First-principles data

1. SrCu2GeSe4 in Ama2, point defect In_Ge, 16.7% In: r²SCAN computed widest gap in the density of states around EF 0.906 eV, computed E_gap (HOMO-LUMO) 0.000 eV
2. γ-Mg2SiO4, point defect Mo_Mg, 1 in 16: SCAN computed widest gap in the density of states around EF 3.085 eV, computed E_gap (HOMO-LUMO) 1.826 eV; vs experiment: undoped Mg2SiO4 (forsterite, Pnma): band gap 8.7 eV (300 K, normal-incidence specular reflectance)
3. Rb2MgZnF6 in P4/mmm: HSE06 computed widest gap in the density of states around EF 7.594 eV, computed E_gap (HOMO-LUMO) 7.594 eV
4. YSc5InN7 in Cm, point defect V_Sc^{0} (site 4 of 5), 28-atom cell: r²SCAN (remark: doubtful: the moment doesn't fit the electron count, so bands are partly filled on this k-mesh) computed widest gap in the density of states around EF 1.304 eV, computed E_gap (HOMO-LUMO) 0.000 eV
5. GaTaO4 in Pnc2, neutral Ta vacancy, 24-atom cell: AM05 computed widest gap in the density of states around EF 2.904 eV, computed E_gap (HOMO-LUMO) 0.000 eV; vs experiment: undoped GaTaO4 (P2/c): band gap 4.61 eV (powder, diffuse reflectance)
6. Be2HgZn3Te6 in Cm: HSE06 computed widest gap in the density of states around EF 1.919 eV, computed E_gap (HOMO-LUMO) 1.919 eV
7. MgCdZn2O4 in I-42m: LDA computed widest gap in the density of states around EF 0.971 eV, computed E_gap (HOMO-LUMO) 0.971 eV
8. MgCd2Te3 in P3m1, Sb substituting for Te (site 5 of 6), 1 in 18: PBEsol computed widest gap in the density of states around EF 0.853 eV, computed E_gap (HOMO-LUMO) 0.000 eV
9. ZnAl2SnN4 in Pm, point defect In_Sn, 1 in 4: HSE06 computed widest gap in the density of states around EF 1.288 eV, computed E_gap (HOMO-LUMO) 0.789 eV, total magnetic moment per cell 1 Bohr magnetons, largest local spin magnetic moment μ_spin 0.458 Bohr magnetons
10. cubic double perovskite Sr2AlNbO6, point defect Zr_Nb, 1 in 4: HSE06 (remark: doubtful: the run may have ended in a false, metastable or unconverged electronic or spin state) computed widest gap in the density of states around EF 4.199 eV, computed E_gap (HOMO-LUMO) 0.000 eV, total magnetic moment per cell 0.500 Bohr magnetons, largest local spin magnetic moment μ_spin 0.072 Bohr magnetons
11. orthorhombic CaTiO3 in Pnma, point defect Co_Ca, 1 in 8: CAM-B3LYP (remark: doubtful) computed widest gap in the density of states around EF 6.569 eV; vs experiment: undoped CaTiO3 (Pnma): band gap 3.5 eV (powder)
12. ordered ZnS0.625Te0.375 in P3m1, point defect Cd_Zn (site 6 of 8), 1 in 32: HSE06 computed widest gap in the density of states around EF 1.126 eV, computed E_gap (HOMO-LUMO) 1.126 eV
13. Zr2Pt3S5Se5 in P3m1: r²SCAN+rVV10 computed widest gap in the density of states around EF 0.312 eV, computed E_gap (HOMO-LUMO) 0.312 eV
14. La2HfO5 in Cmcm, point defect H_i^{0}, 48-atom cell: PBEsol computed widest gap in the density of states around EF 3.119 eV, computed E_gap (HOMO-LUMO) 0.030 eV
15. Ga2S2Se in I41md, neutral S vacancy, 40-atom cell: LDA computed widest gap in the density of states around EF 1.732 eV, computed E_gap (HOMO-LUMO) 1.732 eV
16. CaIrO3-type NaZnF3: ωB97X computed widest gap in the density of states around EF 11.83 eV, computed E_gap (HOMO-LUMO) 11.83 eV
17. CsC in Pnma, point defect B_C (6-fold site), 1 in 16: AM05 (remark: doubtful) computed widest gap in the density of states around EF 2.318 eV
18. α-cristobalite GeO2 in P4_12_12: HISS computed widest gap in the density of states around EF 6.575 eV, computed E_gap (HOMO-LUMO) 6.575 eV; vs experiment: GeO2 (rutile, P42/mnm): band gap 4.68 eV (10 K, optical absorption)
19. CsYCdBr6 in P312, neutral Br interstitial, 27-atom cell: PBEsol computed widest gap in the density of states around EF 2.369 eV, computed E_gap (HOMO-LUMO) 0.531 eV
20. Cd2Zn5S6Te in R3m, point defect Cu_i^{0}, 42-atom cell: HSE06 computed widest gap in the density of states around EF 1.300 eV, computed E_gap (HOMO-LUMO) 0.000 eV
21. PNO in P3_2, point defect C_N, 11.1% C: HSE06 computed widest gap in the density of states around EF 3.692 eV, computed E_gap (HOMO-LUMO) 2.246 eV, total magnetic moment per cell 1 Bohr magnetons, largest local spin magnetic moment μ_spin 0.420 Bohr magnetons
22. CdHg2Zn3Te6 in Cm, neutral Cd-on-Hg antisite (site 2 of 2), 36-atom cell: r²SCANh computed widest gap in the density of states around EF 1.312 eV, computed E_gap (HOMO-LUMO) 1.312 eV
23. NaNbS6 in Cc, point defect Cl_S (site 1 of 6), 1 in 24: HSE06 computed widest gap in the density of states around EF 1.466 eV, computed E_gap (HOMO-LUMO) 1.466 eV, total magnetic moment per cell 1 Bohr magnetons, largest local spin magnetic moment μ_spin 0.658 Bohr magnetons
24. In2Ga4PAs5 in Cm: PBEsol computed widest gap in the density of states around EF 0.202 eV, computed E_gap (HOMO-LUMO) 0.202 eV